First-principles data

ordered HfSn0.5Si0.5O4 (I-4m2) by PBE -> mean atomic volume 12.2 A^3/atom
ordered K0.5Li0.5Ta0.5Nb0.5O3 (R3), 2 + 2 superlattice by PBEsol -> mean atomic volume 12.3 A^3/atom
ordered GaP0.5As0.5 (Cm) by revPBE+D3(BJ) -> mean atomic volume 21.3 A^3/atom
Heusler FeCo2Ge by PBE -> mean atomic volume 11.8 A^3/atom
A-La2O3 by PET-MAD-S 1.6 (machine-learned potential) -> mean atomic volume 16.3 A^3/atom; vs expt.: La2O3 (Ia-3): volume = 18.62 Å³/atom (diffraction)
ordered Mg0.25Cd0.25Hg0.5Te (Pm), 1 + 1 superlattice by PBEsol -> mean atomic volume 34.3 A^3/atom
ordered Cd0.5Zn0.5Se0.5S0.5 (P-4m2), 2 + 2 superlattice by MACE-MPA-0 (machine-learned potential) -> mean atomic volume 24.9 A^3/atom
SnZrS4 (P3m1) by LDA -> mean atomic volume 21.4 A^3/atom
PdPtAu2 (P-6m2), 1 + 1 superlattice by EAM (force field) -> mean atomic volume 16.0 A^3/atom
TaVCN (Pmn21), 1 + 1 superlattice by PET-OMat-S (machine-learned potential) -> mean atomic volume 10.1 A^3/atom
Al2In4PNSb4 (P-4m2), 2 + 2 superlattice by PBEsol -> mean atomic volume 27.3 A^3/atom
rock-salt PbSe (Fm-3m) by MACE-MPA-0 (machine-learned potential) -> mean atomic volume 30.2 A^3/atom; vs expt.: volume = 28.67 Å³/atom (298 K, diffraction)
rock-salt MgS (Fm-3m) by r²SCAN -> mean atomic volume 17.5 A^3/atom; vs expt.: volume = 17.61 Å³/atom (diffraction)
SiGeN2O (Cm), 2 + 2 superlattice by PET-OMat-S (machine-learned potential) -> mean atomic volume 13.0 A^3/atom
Ni2Pt2Co2FeMn (P4mm), 1 + 1 superlattice by PBE -> mean atomic volume 12.6 A^3/atom
ordered In0.5Al0.25Ga0.25N (P222_1), 2 + 2 superlattice by PBE -> mean atomic volume 13.4 A^3/atom
TaTiSiGe (Pmm2) by AM05 -> mean atomic volume 15.6 A^3/atom
ZnPtY (I4mm) by PBEsol -> mean atomic volume 18.5 A^3/atom
Ti6BSi2 (P-62m) by PBE -> mean atomic volume 14.7 A^3/atom; vs expt.: volume = 14.86 Å³/atom (diffraction)
Si2CGe (Pmn2_1) by PET-OMat-S (machine-learned potential) -> mean atomic volume 15.7 A^3/atom
ZrTiGe (Cmcm) by r²SCAN -> mean atomic volume 18.4 A^3/atom
ordered Mo0.5W0.5O3 (P4mm), 1 + 1 superlattice by PET-OMAD-S (machine-learned potential) -> mean atomic volume 13.9 A^3/atom
SnTiO4 (P-42_1m), 2 + 2 superlattice by PET-OMat-S (machine-learned potential) -> mean atomic volume 11.7 A^3/atom
Ni3Cu3Ir2 (P2/c), 2 + 2 superlattice by PBE -> mean atomic volume 12.5 A^3/atom
ordered Ti3Al0.5In0.5C (Pmma), 2 + 2 superlattice by PET-OMAD-S (machine-learned potential) -> mean atomic volume 14.5 A^3/atom
Al4V2ScHfSb4 (C222), 1 + 1 superlattice by PBEsol -> mean atomic volume 18.5 A^3/atom
ordered Zr0.5Ti0.5N (P-6m2), 1 + 1 superlattice by r²SCAN -> mean atomic volume 10.8 A^3/atom
SnTiSr2O6 (R-3m), 2 + 2 superlattice by rigid-ion Morse (force field) -> mean atomic volume 12.7 A^3/atom
Zn2C2Co3Ni3 (R-3m), 1 + 1 superlattice by PBE -> mean atomic volume 10.5 A^3/atom
ordered Zr0.5Ti0.5CrN2 (P4/mmm), 1 + 1 superlattice by PBE -> mean atomic volume 10.1 A^3/atom
ZnRu2Ge (P4/mmm) by BLYP -> mean atomic volume 14.5 A^3/atom
ordered CsVI1.5Br1.5 (P-3m1), 2 + 2 superlattice by r²SCAN (remark: not the ground state) -> mean atomic volume 37.1 A^3/atom